Simulation summary

- Ag2 Al1 Ga1 S6 Zn2 [P1, #1]: r²SCAN heat of formation -0.84 eV per atom
- Ni2 Si2 Ti1 W1 [P2$_{1}$/m, #11], P = 2.5 GPa: LAK density of states N(E) averaged over approximately E$_{F}$ ± 0.4 eV 0.575 states/eV per atom
- Cs1 In1 Se3 [Cc, #9]: HSE06 calculated band gap 2.64 eV
- orthorhombic dinickel silicide, -1.5% biaxial strain parallel to (100): r2SCAN+rVV10 density of states N(E) averaged over approximately E$_{F}$ ± 0.4 eV 0.367 states/eV per atom, half-trace of the in-plane stress tensor (compression negative) -5.130 GPa
- Hg5 Mg1 Se1 Te5 [P3m1, #156]: r²SCAN length of lattice vector a 4.586 Å, cell length c 22.43 Å, density 7.089 g/cc, average nearest-neighbour interatomic distance 2.797 Å, smallest first-neighbour distance of magnesium 2.706 Å, longest center-to-vertex distance in the Mg coordination polyhedron 2.812 Å
- S2 Se1 Y2 [Imm2, #44]: HSE06 calculated band gap 2.26 eV
- Ga1 O6 Y3 [Cmc2$_{1}$, #36], P = 10 GPa: r²SCAN median energy of optical transitions 10.16 eV
- Co1 Fe1 Ni1 Pt1 [P2/m, #10], +2% biaxial strain parallel to (100): PBEsol length of lattice vector a 4.300 Å, b 2.686 Å, cell length c 4.489 Å, density 12.43 g/cc, average nearest-neighbour interatomic distance 2.535 Å, smallest first-neighbour distance of cobalt 2.535 Å
- BaGd2Se3 [C2/m], -0.8% biaxial strain in the (100) plane: r²SCAN V/N 27.7 Å³/atom
- Pt8 V1 [I4/mmm, #139]: LDA density of states N(E) averaged over approximately E$_{F}$ ± 0.2 eV 1.024 states/eV per atom
- Mo3W3Si2 [R32], -1% biaxial strain in the (0001) plane: HSE06 V/N 14.4 Å³/atom
- VOBr3 [Aem2]: rev-vdW-DF2 (remark: doubtful) density 3.291 g/cc
- C3 Hf4 [R-3m, #166]: mBEEF density of states N(E) averaged over approximately E$_{F}$ ± 0.2 eV 0.379 states/eV per atom
- K2 S1 Sb2 Se3 [P1, #1], P = 6 GPa: HSE06 longest center-to-vertex distance in the Sb coordination polyhedron 2.823 Å, dilatation ΔV/V -24.98 %
- tin monotelluride [P6$_{3}$/mmc, #194]: PBEsol density of states N(E) averaged over approximately E$_{F}$ ± 0.2 eV 0.187 states/eV per atom, mean magnitude of the group velocity on the Fermi surface 6.642 10⁵ m/s, total energy with respect to the I4/mmm structure -12.14 meV atom⁻¹
- As2 Sc1 Zn4 [P4$_{2}$/mnm, #136]: HSE06 (remark: doubtful: it includes the strain energy of another functional's geometry) heat of formation -0.17 eV per atom
- YFe2 [Fd-3m]: PET-OMat-S (machine-learned potential) V/N 15.8 Å³/atom
- LaPd6Bi [P4/mmm]: r²SCAN V/N 18.0 Å³/atom
- La1 Li2 O6 Ru1 [Fm-3m, #225]: PBEsol lowest Γ-point phonon frequency excluding acoustic modes (imaginary reported as negative) -206.4 cm-1
- Co2 Mg3 Sc2 [C2/m, #12]: MACE-MPA-0 (machine-learned potential) (remark: without LO-TO splitting) highest optical phonon frequency at Γ 269 cm-1
- Ir1 Se4 Sn1 [P2/m, #10]: rVV10 (remark: without LO-TO splitting) highest optical phonon frequency at Γ 203 cm-1
- wolframite-type nickel molybdate, under uniaxial strain of -0.8% in the [010] direction: PBEsol+U maximum site-projected spin moment 1.726 μ_B; vs measured: unstrained NiMoO4 (C2/m): ordered moment = 1.62 μB (for Ni, 1.5 K, neutron powder diffraction)
- Cd1 S1 Sn1 [P3m1, #156]: HSE12s density of states N(E) averaged over approximately E$_{F}$ ± 0.2 eV 0.285 states/eV per atom, mean magnitude of the group velocity on the Fermi surface 7.930 10⁵ m/s
- In4 N1 Sb3 [I-42m, #121]: PBEsol elastic constant C$_{44}$ 26.92 GPa, polycrystalline Poisson's ratio ν (Hill average) 0.330, longitudinal sound velocity v$_{l}$ (polycrystalline) 3.700 km/s, speed of sound (shear waves, polycrystal) 1.862 km/s, elastic Debye temperature θ$_{D}$ 203.6 K
- Sr2SnO4 [P21/c], +1.6% uniaxial strain along [010], other dimensions held: PBEsol (remark: doubtful) reciprocal of the direction-averaged inverse hole effective mass 3.241 m₀
- TiHg [P4/nmm]: PBEsol heat of formation -0.10 eV per atom
- 4H hexagonal elemental silver: PBEsol+SOC density of states N(E) averaged over approximately E$_{F}$ ± 0.2 eV 0.279 states/eV per atom, mean magnitude of the group velocity on the Fermi surface 13.48 10⁵ m/s
- hexagonal lithium peroxide [P6$_{3}$/mmc, #194]: AM05 reciprocal of the direction-averaged inverse hole effective mass 3.009 m₀
- C6 Ge3 Nb1 Ta2 [P3m1, #156]: r²SCAN heat of formation 0.23 eV per atom
- Al2Cu [P-3m1]: LDA density of states N(E) averaged over approximately E$_{F}$ ± 0.2 eV 0.300 states/eV per atom
- C6 Cl4 O6 Ru2 [C2/m, #12], P = 2 GPa: LDA (remark: doubtful) reciprocal of the direction-averaged inverse hole effective mass 3.897 m₀
- ZrHfO4 [R-3m]: r²SCAN length of lattice vector a 3.580 Å, cell length c 17.54 Å, density 8.541 g/cc, average nearest-neighbour interatomic distance 2.183 Å